According to vdW-DF2, Sc<sub>3</sub>FeRh<sub>2</sub> (P4/mmm, no. 123) has a magnetic moment of 0.00 Bohr magnetons per atom.
According to N12, Cu<sub>2</sub>TlGaSe<sub>4</sub> (I-42m, no. 121) has a bulk modulus of 57 GPa.
According to SevenNet-l3i5+D3(BJ) (machine-learned potential), RbGaH<sub>4</sub> (F-43m, no. 216) (+1% equibiaxial strain in (111), other strain components zero) has an E<sub>strained</sub> − E<sub>unstrained</sub> of 0.321 meV/atom and an average in-plane stress (tensile positive) of 0.295 GPa.
According to DFT-HSE06, KCuCl<sub>2</sub> (I-42d, no. 122) has a formation energy of -1.34 eV per atom.
According to r2SCAN+SOC, Li<sub>2</sub>HgPbTe<sub>4</sub> (I-42m, no. 121) has a V/N of 33.7 Å3/atom.
Experiment gives unstrained Ni3Sn (P63/mmc) a volume of 12.89 Å³/atom (diffraction). At the optB88-vdW level, Ni<sub>3</sub>Sn (P6<sub>3</sub>/mmc, no. 194) (+0.8% biaxial strain parallel to (0001)) shows a V/N of 13.1 Å3/atom.
According to DFT-PBEsol, CaCdAl<sub>8</sub>O<sub>14</sub> (C2, no. 5) (+1.5% axial strain along [010] at fixed cross-section) has an E<sub>strained</sub> − E<sub>unstrained</sub> of 1.784 meV/atom and an applied uniaxial stress (σ > 0 for tension) of 3.100 GPa.
At the DFT-r2SCAN level, Ca<sub>2</sub>AuO<sub>2</sub>I (R-3m, no. 166) shows a formation energy of -2.14 eV per atom.
At the DFT-HSE06 level, Cs<sub>2</sub>SrSn<sub>2</sub>SeS<sub>3</sub> (Cm, no. 8) shows a formation energy of -1.18 eV per atom.
According to DFT-r2SCAN, Sr<sub>2</sub>ThLi<sub>2</sub>Se<sub>5</sub> (C2/m, no. 12) has an orientationally averaged effective hole mass (harmonic average) of 0.606 m_0.
At the DFT-PBEsol level, Na<sub>2</sub>SbInTe<sub>4</sub> (P2/m, no. 10) (remark: without LO-TO splitting) shows a maximum zone-center phonon frequency (no LO-TO splitting) of 170 cm^-1.
According to rev-vdW-DF2, ordered HfS<sub>0.5</sub>Se<sub>1.5</sub> (P-1, no. 2) (remark: doubtful: it includes the strain energy of another functional's geometry) has a formation energy of -1.46 eV per atom.
At the TM level, AlB<sub>4</sub>N<sub>5</sub> (I-4, no. 82) shows a formation energy of -1.11 eV per atom.
According to DFT-r2SCAN, chalcopyrite-type CuPN<sub>2</sub> (uniaxial strain ε = -3.6% along [001]) has an E<sub>strained</sub> − E<sub>unstrained</sub> of 8.211 meV/atom and an applied uniaxial stress (σ > 0 for tension) of -7.301 GPa.
According to MACE-MPA-0 (machine-learned potential), YHfAl (P4/nmm, no. 129) has a second-order elastic constant C<sub>44</sub> of 26.88 GPa, a Poisson's ratio (Hill) of 0.335, a longitudinal acoustic velocity (polycrystalline average) of 4.098 km/s, a transverse wave speed c<sub>T</sub> in a polycrystalline solid of 2.040 km/s and a Debye temperature from elastic constants of 235.1 K.
At the DFT-PBEsol level, ordered In<sub>1.5</sub>Al<sub>0.5</sub>Se<sub>3</sub> (R3, no. 146) (+0.75% biaxial strain parallel to (0001)) shows a mean density of states in a window of roughly ±0.2 eV centred on E<sub>F</sub> of 0.122 states/eV per atom, an E<sub>strained</sub> − E<sub>unstrained</sub> of 1.084 meV/atom and an average in-plane stress (tensile positive) of 0.952 GPa.